DFT results

Within PET-OMat-S (machine-learned potential), AgCuAl2 intermetallic (No. 119) (remark: without LO-TO splitting) is found to have a highest Γ-point phonon frequency of 300 cm-1.
Within DFT (PBEsol), the iron cobalt boride Fe3CoB2 (No. 42) (remark: without LO-TO splitting) is found to have a highest Γ-point phonon frequency of 581 cm-1.
Within r2SCAN+D3(BJ), SbS2 (C2/m) (+1% biaxial strain in the (001) plane) (remark: without LO-TO splitting) is found to have a highest Γ-point phonon frequency of 482 cm-1.
Within hybrid DFT (HSE06), the calcium indium tin oxide CaIn2SnO6 (No. 146) (at 6 GPa) (remark: without LO-TO splitting) is found to have a highest Γ-point phonon frequency of 659 cm-1.
Within PET-OMAD-S (machine-learned potential), V3Zn6Al2Ga intermetallic (No. 12) (at 6 GPa) (remark: without LO-TO splitting) is found to have a highest Γ-point phonon frequency of 374 cm-1.
Within PET-OMAD-S+D3(BJ) (machine-learned potential), N (No. 194) (remark: doubtful: it relaxed to a cell whose proportions differ from the given one's by over 8%; without LO-TO splitting) is found to have a highest Γ-point phonon frequency of 2392 cm-1. Measurements on N2 (Pa-3) find a highest zone-centre phonon of 2328 cm⁻¹ (Raman).
MgScPdSn intermetallic (No. 216) was studied in DFT (PBEsol) (remark: without LO-TO splitting), where its highest Γ-point phonon frequency equals 238 cm-1.
Ca3PN3 (No. 123) (on the lattice of Ca3BN3) was studied in hybrid DFT (HSE06) (remark: without LO-TO splitting), where its highest Γ-point phonon frequency equals 1187 cm-1.
Within DFT (r2SCAN), thortveitite (Sc2Si2O7) (C2/m) (+3% biaxial strain in the (100) plane) (remark: without LO-TO splitting) is found to have a highest Γ-point phonon frequency of 1151 cm-1.
Within DFT (r2SCAN), ordered In0.6Ga0.2Al0.2P (No. 8) (remark: without LO-TO splitting) is found to have a highest Γ-point phonon frequency of 423 cm-1.
Within hybrid DFT (HSE06), the scandium yttrium selenide ScYSe3 (No. 11) (on the lattice of ScBiSe3) (remark: without LO-TO splitting) is found to have a highest Γ-point phonon frequency of 299 cm-1.
KNaTl2I4 (P2/m) was studied in MACE-MPA-0 (machine-learned potential) (remark: without LO-TO splitting), where its highest Γ-point phonon frequency equals 115 cm-1.
Within hybrid DFT (HSE06), the cesium lithium molybdenum fluoride Cs2LiMoF6 (No. 225) (remark: without LO-TO splitting) is found to have a highest Γ-point phonon frequency of 486 cm-1.
Zr2SnS2Se4 (No. 5) (on the lattice of SnPt2S2Se4) was studied in rVV10 (remark: without LO-TO splitting), where its highest Γ-point phonon frequency equals 294 cm-1.
rutile GeO2 (P42/mnm) (-1% uniaxial strain along [110]) was studied in DFT (r2SCAN) (remark: without LO-TO splitting), where its highest Γ-point phonon frequency equals 867 cm-1. Experiment gives unstrained GeO2 (rutile, P42/mnm) a highest zone-centre phonon of 870 cm⁻¹ (single crystal, B2g, Raman).
Within DFT (PBEsol), ordered CaCuP0.5As0.5 (No. 187) (+1.6% uniaxial strain along [1-100]) (remark: without LO-TO splitting) is found to have a highest Γ-point phonon frequency of 277 cm-1.
SrAu2Ga (R-3m) was studied in HISS (remark: without LO-TO splitting), where its highest Γ-point phonon frequency equals 166 cm-1.
Within MACE-MPA-0 (machine-learned potential), ordered Ba0.5Sr0.5Ir2Ge2 (No. 65) (on the lattice of SrCaIr4Ge4) (remark: without LO-TO splitting) is found to have a highest Γ-point phonon frequency of 238 cm-1.
the gold boride Au2B (No. 58) (on the lattice of Pt2B) was studied in hybrid DFT (HSE06) (remark: without LO-TO splitting), where its highest Γ-point phonon frequency equals 578 cm-1.
TiSi3C4 (No. 115) was studied in SevenNet-0 (machine-learned potential) (remark: without LO-TO splitting), where its highest Γ-point phonon frequency equals 814 cm-1.
Mg2PbHgTe4 (P3m1) was studied in DFT (PBEsol) (remark: without LO-TO splitting), where its highest Γ-point phonon frequency equals 248 cm-1.
Within HSE06+D3(BJ), CH2As4 (No. 6) (remark: without LO-TO splitting) is found to have a highest Γ-point phonon frequency of 3091 cm-1.
Within DFT (PBEsol), the rubidium tin chloride Rb2SnCl6 (No. 148) (remark: without LO-TO splitting) is found to have a highest Γ-point phonon frequency of 300 cm-1. Experiment gives Rb2SnCl6 (Fm-3m) a highest zone-centre phonon of 318 cm⁻¹ (at room temperature, by Raman spectroscopy, on small crystals).
Within DFT (r2SCAN), Mg5CdTe6 (P31m) (remark: without LO-TO splitting) is found to have a highest Γ-point phonon frequency of 262 cm-1.